Task: estimate the HSE06+D3 result for InSe3 (#1).
Answer: magnetic moment 0.00 μB per atom

Q: What does DFT-PBEsol give for ScGaO3 (C2/m)?
A: The formation energy is -2.78 eV per atom.

Q: What does Boltzmann equation in the hybrid HSE06 give for rock-salt NiO (remark: without scattering by spins)?
A: The ratio of the best direction's lattice thermal conductivity to the worst's at 300 K by the Boltzmann equation in HSE06 is 1.00, the lattice thermal conductivity in its worst direction at 300 K by the Boltzmann equation in HSE06 is 39.92 W/(m K) and the mean lattice thermal conductivity in HSE06 at 300 K is 39.92 W/(m K).
When NiO (Fm-3m) is measured, the thermal conductivity is 30 W/(m K) (300 K).

Task: estimate the r2SCAN, for the best-conducting or the mean polarisation result for Ta3WSe2S6 (#44).
Answer: energy of the lowest plasmon for the best-conducting or the mean polarisation 1.03 eV